Computed values

- Ga2AlN3 (Cmc2_1): DFT-r2SCAN bulk modulus B_0 202 GPa
- BiCuS2 (Pnma): r2SCAN+rVV10 average volume per atom 21.6 Å^3/atom [experiment: volume = 21.81 Å³/atom (diffraction)]
- TaWN2 (P-6m2): DFT-PBEsol average volume per atom 10.3 Å^3/atom
- olivine-type beryllium aluminate, temperature: 300: Boltzmann equation in r2SCAN directionally averaged lattice thermal conductivity κ_L at 300 K from the r2SCAN phonon BTE 28.78 W m-1 K-1, smallest eigenvalue of the κ_L tensor at 300 K (r2SCAN-BTE) 20.65 W m-1 K-1, lattice thermal conductivity anisotropy ratio κ_max/κ_min at 300 K (BTE, r2SCAN) 1.69, mean relative spectral width of the phonon modes at 300 K from Boltzmann transport theory at the r²SCAN level 0.63 %, proportion of κ_L due to wave-like phonon tunnelling at 300 K (Boltzmann equation, r2SCAN) 2.56 % [experiment: thermal conductivity = 0.23 W/(cm K) (olivine, single crystal)]
- PtAuTe4 (P-3m1): r2SCAN+rVV10 average volume per atom 25.4 Å^3/atom
- Y2NS(10-14) surface (R-3m): DFT-r2SCAN surface formation energy 0.89 J/m^2
- ScVO3 (Pnma): r2SCAN+U modulus of elasticity in shear 82 GPa, elastic modulus (E) 217 GPa
- Cr3VO6 (R-3): r2SCAN+U+rVV10 computed E_g (direct) 1.24 eV
- bixbyite alumina: DFT-HSE06 highest Γ-point phonon frequency without LO–TO splitting (HSE06) 826 cm⁻¹, IR intensity of the strongest mode (HSE06) 2177 km/mol per formula unit, HSE06 total integrated infrared absorption intensity per unit volume 91.84 km/mol per Å³, strongest IR line intensity normalized to the sum of all IR intensities, calculated with HSE06 54 %, position of the strongest IR peak (HSE06) 551 cm⁻¹ [experiment: Al2O3 (corundum, R-3c): highest zone-centre phonon = 751 cm⁻¹ (ceramic, Raman backscattering)]
- Cs5SnAs2P (P21/c), temperature: 300: Boltzmann equation in r2SCAN+rVV10 r²SCAN+rVV10 κ_l,avg at T = 300 K 0.21 W m-1 K-1, smallest eigenvalue of the κ_L tensor at 300 K (r2SCAN-BTE) 0.18 W m-1 K-1, lattice thermal conductivity anisotropy ratio κ_max/κ_min at 300 K (BTE, r2SCAN) 1.24, mean relative spectral width of the phonon modes at 300 K from Boltzmann transport theory at the r²SCAN level 6.95 %, proportion of κ_L due to wave-like phonon tunnelling at 300 K (Boltzmann equation, r2SCAN) 64.50 %
- GaSi3Se (P-3m1): r2SCAN+rVV10 density 3.53 g/cm³, E_compound − E_competing phases 3 meV/atom, crystal binding energy relative to isolated atoms 4.30 eV atom⁻¹
- Ga2GeO5 (Imm2): DFT-r2SCAN average volume per atom 10.7 Å^3/atom
- HgZnAs4(103) surface (P4_1): r2SCAN+rVV10 (remark: may be polar) surface formation energy 0.61 J/m^2
- (S6)(As4O6) (R-3m): HSE06+D3 heat of formation -0.71 eV atom⁻¹
- LiTi2N3 (Immm): a learned potential, at 300 K with vibrations, on a structure that the potential relaxed and DFT didn't finite-temperature volume V at 300 K (MLIP, vibrations included) 9.36 Å^3/atom
- Au2InGa3 (P-4m2): DFT-r2SCAN modulus of elasticity in shear 19 GPa, elastic modulus (E) 54 GPa
- InSn3GeTe5 (Cm): r2SCAN+rVV10 heat of formation -0.24 eV atom⁻¹
- LiTiAl6 (Fm-3m), spin-orbit: if heavy: isotropic Eliashberg theory in r2SCAN r2SCAN-based isotropic Migdal–Eliashberg critical temperature corrected for spin-orbit interaction where applicable 0.0 K
- CdIn6Sb4Se4(100) surface (F-43m): r2SCAN+rVV10 surface formation energy 0.52 J/m^2
- Hg2Ni3O8 (C2/m), temperature: 900, bands: hse06, carriers: electrons, doping: 19: r2SCAN's bands fitted to HSE06's (with spin-orbit coupling) HSE06 band gap of the underlying bands, including spin–orbit coupling 1.70 eV
- In5S7 (C2/m): anisotropic Eliashberg theory in r2SCAN anisotropic Eliashberg T_c (r2SCAN, with any spin-orbit correction) 0.0 K
- Sr3La4O9 (Cc): DFT-HSE06 average volume per atom 16.3 Å^3/atom
- anatase TiO2 (I41/amd): DFT-r2SCAN heat of formation -3.33 eV atom⁻¹ [experiment: formation enthalpy = -939.7 kJ/mol (anatase, 298 K)]
- La3CuO6 (P2/m): DFT-HSE06 phonon thermal conductivity along a at 300 K from the BTE with HSE06 force constants 5.37 W m-1 K-1, lattice contribution to the thermal conductivity along b at 300 K (Boltzmann transport, HSE06 hybrid functional) 5.19 W m-1 K-1, lattice thermal conductivity along the c axis at 300 K (BTE, HSE06) 4.41 W m-1 K-1, phonon MFP at 50% of cumulative κ_L at 300 K from the HSE06 Boltzmann transport equation 21.3 nm, average isotopically pure lattice thermal conductivity at 300 K (BTE, HSE06) 4.94 W m-1 K-1, proportion of heat-carrying phonon scattering due to 4-phonon interactions at 300 K (Peierls-Boltzmann equation, HSE06 hybrid functional) 8.4 %